{"compound": "GeGa2Te4", "space_group": "I-4m2", "method": "SevenNet-0 (machine-learned potential)", "volume [Å^3/atom]": 28.8}
{"compound": "spinel zirconium(IV) nitride", "experiment": "Zr3N4 (I-43d): volume = 10.94 Å³/atom (diffraction)", "method": "PBEsol", "volume [Å^3/atom]": 13.4}
{"compound": "anti-Ruddlesden–Popper Ba4As2O", "method": "PBEsol+D3", "volume [Å^3/atom]": 31.7}
{"compound": "Ti2CN", "space_group": "R-3m", "method": "PET-MAD-S 1.6 (machine-learned potential)", "volume [Å^3/atom]": 9.9}